Computed values

| Formula | Space group | System | measured | Theory | Result |
|---|---|---|---|---|---|
| MoNb3As6 | Cm | under 3 GPa | - | hybrid DFT (HSE06) | electronic density of states near the Fermi level (within about 0.2 eV) 0.263 states/eV per atom |
| B27 FeB | - | - | bulk modulus = 248 GPa (powder, X-ray diffraction in a diamond anvil cell to 24 GPa) | PET-OMat-S (machine-learned potential) | compression modulus 249 GPa |
| ZnSn2MgO4 | Pmm2 | - | - | rev-vdW-DF2 | cell length a 5.519 Å; unit-cell parameter b 5.536 Å; c-axis lattice parameter 4.777 Å; crystal density 4.450 g/cc; avg. NN distance r_NN 2.061 Å |
| LaCe2Fe3Ge9 | Fmm2 | +1.5% biaxial strain in the (001) plane | - | hybrid DFT (HSE06) | theoretical E_gap 0.00 eV |
| L12 Pd3Fe | Pm-3m | -0.8% uniaxial strain parallel to [110] | unstrained Pd3Fe (AuCu3 type, Pm-3m): ordered moment = 2.73 μB (for Fe, literature value, atomic order possibly incomplete) | DFT (LDA) | electronic density of states near the Fermi level (within about 0.2 eV) 1.042 states/eV per atom; Fermi-surface average of v_F 2.533 10⁵ m/s; spin polarization ratio near the Fermi energy -55.13 %; highest spin magnetic moment among all atomic sites 3.216 μ_B; E(ε) − E(0) 0.719 meV per atom; σ (uniaxial, tension positive) -2.074 GPa |
| KBaP | F-43m | - | - | DFT (LDA) | volume per atom 34.3 Å^3/atom |
| GaAgPdPt | P4mm | - | - | vdW-DF2 | electronic density of states near the Fermi level (within about 0.2 eV) 0.319 states/eV per atom; Fermi-surface average of v_F 7.708 10⁵ m/s |
| In2MgS4 | P6_3mc | - | In2MgS4 (Fd-3m): volume = 21.80 Å³/atom (diffraction) | vdW-DF | volume per atom 25.7 Å^3/atom |